PtCoO2 in R-3m, no. 166 | GGA-PBE | length of lattice vector a: 2.853 Å | lattice constant c: 17.91 Å | mass density: 11.29 g/cm³ | mean distance to the closest neighbouring atom: 1.938 Å; vs observed: a = 2.82, c = 17.8 Å (delafossite)
Cd3Hg2S3Se2 in R3m, no. 160, biaxial ε∥ = -0.5%, (0001) plane | GGA-PBE | length of lattice vector a: 4.263 Å | lattice constant c: 52.71 Å | mass density: 5.959 g/cm³ | mean distance to the closest neighbouring atom: 2.595 Å | minimum first-shell coordination distance d_min of S: 2.563 Å | longest S bond length in the first coordination shell: 2.603 Å
AsCl3 in P2_12_12_1, no. 19, -3% [001] uniaxial strain | r²SCAN+D3(BJ) | length of lattice vector a: 4.211 Å | unit-cell parameter b: 9.438 Å | lattice constant c: 10.98 Å | mass density: 2.759 g/cm³ | mean distance to the closest neighbouring atom: 2.189 Å | minimum first-shell coordination distance d_min of Cl: 2.185 Å; vs observed: AsCl3 (P212121): a = 4.296 Å (221 K, X-ray diffraction, on the paper's own axes)
SrBaZr2O6 in P4/mmm, no. 123 | r²SCAN | length of lattice vector a: 4.178 Å | lattice constant c: 8.356 Å | mass density: 5.731 g/cm³ | mean distance to the closest neighbouring atom: 2.253 Å | minimum first-shell coordination distance d_min of Ba: 2.954 Å | longest Ba bond length in the first coordination shell: 2.992 Å
LaYTa2O8 in P2, no. 3, biaxial ε∥ = +2.4%, (001) plane | GGA-PBE | length of lattice vector a: 5.367 Å | unit-cell parameter b: 5.806 Å | lattice constant c: 5.335 Å | mass density: 7.210 g/cm³ | mean distance to the closest neighbouring atom: 2.012 Å | minimum first-shell coordination distance d_min of Ta: 1.896 Å
calcite-type VBO3, biaxial ε∥ = -1.2%, (0001) plane | GGA-PBEsol | length of lattice vector a: 4.542 Å | lattice constant c: 14.60 Å | mass density: 4.193 g/cm³ | mean distance to the closest neighbouring atom: 1.503 Å | minimum first-shell coordination distance d_min of O: 1.380 Å | longest O bond length in the first coordination shell: 1.380 Å; vs observed: unstrained VBO3 (R-3c): a = 4.573, c = 14.32 Å (diffraction)
SnSi4 in Imma, no. 74 | GGA-PBE | length of lattice vector a: 4.019 Å | unit-cell parameter b: 4.021 Å | lattice constant c: 28.64 Å | mass density: 3.316 g/cm³ | mean distance to the closest neighbouring atom: 2.433 Å
Ti3Cr3C2N4 in P3m1, no. 156 | LDA | length of lattice vector a: 2.921 Å | lattice constant c: 13.99 Å | mass density: 6.096 g/cm³ | mean distance to the closest neighbouring atom: 2.022 Å
NbWAl10 in P312, no. 149 | r²SCAN | length of lattice vector a: 4.906 Å | lattice constant c: 8.919 Å | mass density: 4.881 g/cm³ | mean distance to the closest neighbouring atom: 2.753 Å | minimum first-shell coordination distance d_min of W: 2.740 Å | longest W bond length in the first coordination shell: 2.833 Å
FeB in Pnma, +2.4% uniaxial strain along [010] | GGA-PBEsol | length of lattice vector a: 5.231 Å | unit-cell parameter b: 3.011 Å | lattice constant c: 3.939 Å | mass density: 7.135 g/cm³ | mean distance to the closest neighbouring atom: 1.960 Å | minimum first-shell coordination distance d_min of B: 1.821 Å; vs observed: FeB (Pnma): a = 5.493 Å (polycrystal, XRD, on the paper's own axes); unstrained FeB (Pnma): density = 6.75 g/cm³
NbSn2S6 in P-3m1, no. 164 | rVV10 | length of lattice vector a: 3.635 Å | lattice constant c: 17.58 Å | mass density: 4.313 g/cm³ | mean distance to the closest neighbouring atom: 2.580 Å | minimum first-shell coordination distance d_min of Nb: 2.550 Å | longest Nb bond length in the first coordination shell: 2.550 Å
FePtPd2 in Fm-3m, no. 225, under an applied pressure of 4 GPa | GGA-PBEsol | length of lattice vector a: 6.083 Å | mass density: 13.69 g/cm³ | mean distance to the closest neighbouring atom: 2.634 Å | minimum first-shell coordination distance d_min of Fe: 2.634 Å | longest Fe bond length in the first coordination shell: 2.634 Å | ΔV/V: -1.835 %
SnPb5Si2 in P3m1, at 1.5 GPa | GGA-PBE | length of lattice vector a: 4.585 Å | lattice constant c: 15.31 Å | mass density: 7.214 g/cm³ | mean distance to the closest neighbouring atom: 2.722 Å | minimum first-shell coordination distance d_min of Pb: 2.764 Å | longest Pb bond length in the first coordination shell: 3.029 Å
TiMo2 in Fmmm, no. 69, -2% [010] uniaxial strain | GGA-PBE | length of lattice vector a: 3.168 Å | unit-cell parameter b: 4.478 Å | lattice constant c: 13.37 Å | mass density: 8.395 g/cm³ | mean distance to the closest neighbouring atom: 2.719 Å | minimum first-shell coordination distance d_min of Ti: 2.743 Å
ScTaB4 in Pmmm, no. 47, biaxial ε∥ = -1%, (001) plane | GGA-PBE | length of lattice vector a: 3.068 Å | unit-cell parameter b: 3.361 Å | lattice constant c: 5.401 Å | mass density: 8.024 g/cm³ | mean distance to the closest neighbouring atom: 2.000 Å | minimum first-shell coordination distance d_min of B: 1.777 Å
CsSrCl3 in Cm, no. 8, -1.5% [100] uniaxial strain | GGA-PBEsol | length of lattice vector a: 7.838 Å | unit-cell parameter b: 8.024 Å | lattice constant c: 5.643 Å | mass density: 3.058 g/cm³ | mean distance to the closest neighbouring atom: 2.981 Å | minimum first-shell coordination distance d_min of Cs: 3.681 Å
Tl2FBr in P4/mmm | GGA-PBEsol | length of lattice vector a: 4.391 Å | lattice constant c: 6.234 Å | mass density: 7.013 g/cm³ | mean distance to the closest neighbouring atom: 3.105 Å
Pb4SnS5 in R-3m, no. 166 | GGA-PBEsol | length of lattice vector a: 4.150 Å | lattice constant c: 50.84 Å | mass density: 7.276 g/cm³ | mean distance to the closest neighbouring atom: 2.927 Å
Ta6V3Fe3B2 in Imm2, no. 44 | GGA-PBE | length of lattice vector a: 8.215 Å | unit-cell parameter b: 8.243 Å | lattice constant c: 11.63 Å
BaCaTi2O6 in P4mm, no. 99 | GGA-PBE | length of lattice vector a: 5.546 Å | lattice constant c: 4.239 Å | mass density: 4.701 g/cm³ | mean distance to the closest neighbouring atom: 2.028 Å
berlinite (AlPO4) in P3_121, no. 152, biaxial ε∥ = -1.6%, (11-20) plane | r²SCAN | length of lattice vector a: 4.900 Å | lattice constant c: 10.79 Å | mass density: 2.678 g/cm³ | minimum first-shell coordination distance d_min of Al: 1.732 Å | longest Al bond length in the first coordination shell: 1.742 Å; vs observed: unstrained AlPO4 (hexagonal, P3121): a = 4.94, c = 10.96 Å; unstrained AlPO4 (trigonal, P3121): density = 2.56 g/cm³ (single crystal, 298 K)
Al, initial structure: fcc | GGA-PBE | length of lattice vector a: 4.035 Å | mass density: 2.728 g/cm³ | mean distance to the closest neighbouring atom: 2.853 Å | shortest interatomic distance involving Al: 2.853 Å; vs observed: a = 4.05 Å (298 K, 99.996% purity), density = 2.7 g/cm³ (cast)
β-GaS in P63/mmc, +1.5% biaxial strain in the (0001) plane | PBE+D3(BJ) | length of lattice vector a: 3.644 Å | lattice constant c: 15.33 Å | mass density: 3.834 g/cm³ | mean distance to the closest neighbouring atom: 2.357 Å | minimum first-shell coordination distance d_min of S: 2.357 Å | longest S bond length in the first coordination shell: 2.357 Å; vs observed: unstrained GaS (P63/mmc): a = 3.587, c = 15.492 Å (quoted experimental value), density = 3.864 g/cm³
NiS in P4/nmm, at 2 GPa | GGA-PBEsol | length of lattice vector a: 3.655 Å | lattice constant c: 4.479 Å | mass density: 5.038 g/cm³ | mean distance to the closest neighbouring atom: 2.186 Å | mean bond length between the Ni site and its 8 nearest neighbours: 2.385 Å; vs observed: NiS (phase not stated) at ambient pressure: density = 5.5 g/cm³ (298 K, hexagonal)
Ga3AlN2As2 in P3m1, at 2.5 GPa | GGA-PBE | length of lattice vector a: 3.588 Å | lattice constant c: 12.04 Å | mass density: 5.120 g/cm³ | mean distance to the closest neighbouring atom: 2.083 Å | minimum first-shell coordination distance d_min of N: 1.883 Å | longest N bond length in the first coordination shell: 2.136 Å
K6ZnSe4 in P6_3mc, no. 186 | r²SCAN | length of lattice vector a: 10.19 Å | lattice constant c: 7.900 Å | mass density: 2.878 g/cm³ | mean distance to the closest neighbouring atom: 2.942 Å | minimum first-shell coordination distance d_min of Se: 2.533 Å | longest Se bond length in the first coordination shell: 2.538 Å
AuIn2Sb2 in P-3m1, no. 164, under an applied pressure of 2 GPa | GGA-PBE | length of lattice vector a: 3.337 Å | lattice constant c: 25.70 Å | mass density: 8.980 g/cm³ | mean distance to the closest neighbouring atom: 3.142 Å
orthorhombic GeS in Pnma, no. 62, biaxial ε∥ = +1.2%, (100) plane | rev-vdW-DF2 | length of lattice vector a: 10.51 Å | unit-cell parameter b: 3.729 Å | lattice constant c: 4.329 Å | mass density: 4.097 g/cm³ | mean distance to the closest neighbouring atom: 2.458 Å | minimum first-shell coordination distance d_min of Ge: 2.458 Å; vs observed: GeS (orthorhombic layered, Pnma): a = 10.494, b = 3.642, c = 4.305 Å (single crystal, 300 K, single-crystal XRD, on the paper's own axes); unstrained GeS (Pnma): density = 4.24 g/cm³ (single crystal, 298 K)
vacancy-ordered double perovskite Rb2PdI6 | GGA-PBEsol | length of lattice vector a: 11.04 Å | mass density: 5.124 g/cm³ | mean distance to the closest neighbouring atom: 2.952 Å | minimum first-shell coordination distance d_min of Rb: 3.905 Å | longest Rb bond length in the first coordination shell: 3.905 Å; vs observed: a = 11.185 Å (diffraction)
θ-Al2Cu, biaxial ε∥ = +3%, (001) plane | GGA-PBEsol | length of lattice vector a: 6.185 Å | lattice constant c: 4.759 Å | mass density: 4.287 g/cm³ | mean distance to the closest neighbouring atom: 2.538 Å | minimum first-shell coordination distance d_min of Al: 2.617 Å | longest Al bond length in the first coordination shell: 3.297 Å; vs observed: unstrained Al2Cu (tetragonal, I4/mcm): a = 6.052, c = 4.87 Å; unstrained Al2Cu (θ, I4/mcm): density = 4.36 g/cm³
Pd4SiGe in P-6m2, no. 187 | GGA-PBEsol | length of lattice vector a: 4.207 Å | lattice constant c: 5.575 Å | mass density: 10.23 g/cm³ | mean distance to the closest neighbouring atom: 2.536 Å
YRu2Si2 in I4/mmm, no. 139 | GGA-PBEsol | length of lattice vector a: 4.136 Å | lattice constant c: 9.506 Å | mass density: 7.090 g/cm³ | mean distance to the closest neighbouring atom: 2.514 Å | minimum first-shell coordination distance d_min of Si: 2.355 Å | longest Si bond length in the first coordination shell: 2.499 Å; vs observed: a = 4.158, c = 9.546 Å (ThCr2Si2-type body-centered tetragonal, quoted experimental structure)